Calculated properties

When LiNb3O8 (lithium triniobate) (C2/c) is calculated with r²SCAN+D3(BJ), the volume is 11.3 Å^3/atom. Experimentally, LiNb3O8 (P21/c) has a volume of 11.39 Å³/atom (diffraction).
We ran mBEEF on BeZnSTe (R3m) (-0.8% [0001] uniaxial strain) and found that its volume is 21.2 Å^3/atom.
We ran PET-OMAD-S (machine-learned potential) on MgAl2O4 (magnesium aluminium oxide) (R3m) and found that its volume is 9.5 Å^3/atom. In the lab, MgAl2O4 (Fd-3m) shows a volume of 9.87 Å³/atom (diffraction).
When BaSc2Zn2 (Cmmm) is calculated with HSE12s, the volume is 27.8 Å^3/atom.
When ZrRhPdCu (Pmmm) is calculated with SCAN+rVV10, the volume is 14.8 Å^3/atom.
We ran HSE06 hybrid DFT on ZnSe (R3m) and found that its volume is 23.2 Å^3/atom. In the lab, ZnSe (F-43m) shows a volume of 22.76 Å³/atom (diffraction).
We ran PET-OMat-S (machine-learned potential) on Ti2TaMo3 (Pm) and found that its volume is 16.3 Å^3/atom.
We ran BEEF-vdW on Sc2BN3 (C2/m) and found that its volume is 11.1 Å^3/atom.
We ran DFT-LDA on HfRuI6 (P-31m) (+1.5% biaxial strain in the (0001) plane) and found that its volume is 33.9 Å^3/atom.
When Na2CaCl4 (Cmmm) is calculated with WC, the volume is 26.2 Å^3/atom.
We ran DFT (PBEsol) on ScTiCo4 (F-43m) and found that its volume is 12.2 Å^3/atom.
When Nb2W5 (R-3m) (biaxial ε∥ = +1%, (0001) plane) is calculated with r2SCAN meta-GGA, the volume is 16.6 Å^3/atom.
When Zr2MoPd (Fm-3m) is calculated with MS2, the volume is 18.1 Å^3/atom.
When CsK2ScP2O8 (P-3m1) (+1.2% uniaxial strain along [11-20]) is calculated with PET-OMAD-S (machine-learned potential), the volume is 14.7 Å^3/atom. Experiment gives unstrained CsK2ScP2O8 (P-3m1) a volume of 14.72 Å³/atom (293 K, diffraction).
When GaAl2As2Bi (Cm) is calculated with rev-vdW-DF2, the volume is 26.2 Å^3/atom.
We ran rVV10 on HfTeSe2S2 (P-1) and found that its volume is 25.8 Å^3/atom.
When scheelite-type HfSiO4 (I41/a) is calculated with r2SCAN meta-GGA, the volume is 9.7 Å^3/atom. In experiments on HfSiO4 (I41/amd), the volume is 10.73 Å³/atom (diffraction).
When Cd2Sn2AsSb3 (C2) (+1.5% [100] uniaxial strain) is calculated with GAM, the volume is 36.6 Å^3/atom.
When AgZnPO4 (silver zinc phosphate) (I-4) is calculated with SevenNet-0 (machine-learned potential), the volume is 14.8 Å^3/atom. In experiments on AgZnPO4 (P21/c), the volume is 14.08 Å³/atom (296 K, diffraction).
When ScRhCuMg (F-43m) is calculated with LAK, the volume is 16.5 Å^3/atom.
We ran WC on MgZn2O3 (Immm) and found that its volume is 9.6 Å^3/atom.
When SrZrO2Se (P4mm) is calculated with rSCAN, the volume is 19.5 Å^3/atom.
We ran MS-B86bl on cinnabar mercury(II) telluride (remark: doubtful: it relaxed to a cell whose proportions differ from the given one's by over 8%) and found that its volume is 38.2 Å^3/atom. As measured, HgTe (F-43m) has a volume of 34.01 Å³/atom (diffraction).
We ran DFT (PBEsol) on Ba4RhAsBrCl (P2/m) and found that its volume is 34.3 Å^3/atom.
When AlIn3O6 (R3) is calculated with r²SCAN+rVV10, the volume is 11.4 Å^3/atom.
We ran r2SCAN meta-GGA on PdF4 (Fdd2) (+0.8% biaxial strain in the (001) plane) and found that its volume is 12.6 Å^3/atom. Experiment gives unstrained PdF4 (Fdd2) a volume of 12.57 Å³/atom (diffraction).
When NaLi3Be2S4 (Cm) (at a pressure of 4 GPa) is calculated with DFT (PBEsol), the volume is 14.3 Å^3/atom.
When HfCu2 (P6/mmm) is calculated with DFT (PBEsol), the volume is 14.6 Å^3/atom.
When Au3NbTe4 (P-43m) (biaxial ε∥ = -3%, (110) plane) is calculated with DFT (PBEsol), the volume is 28.6 Å^3/atom.
We ran DFT (PBEsol) on β-gallium sesquioxide (biaxial ε∥ = -1%, (001) plane) and found that its volume is 10.4 Å^3/atom. In the lab, unstrained Ga2O3 (C2/m) shows a volume of 10.44 Å³/atom (273 K, diffraction).
When CClF3 (Cmc21) (at 2 GPa) is calculated with r²SCAN+D3(BJ), the volume is 13.7 Å^3/atom.
We ran PET-OMat-S+D3(BJ) (machine-learned potential) on As2O3 (arsenious oxide) (P31c) and found that its volume is 14.7 Å^3/atom. Experimentally, As2O3 (P21/c) has a volume of 15.41 Å³/atom (diffraction).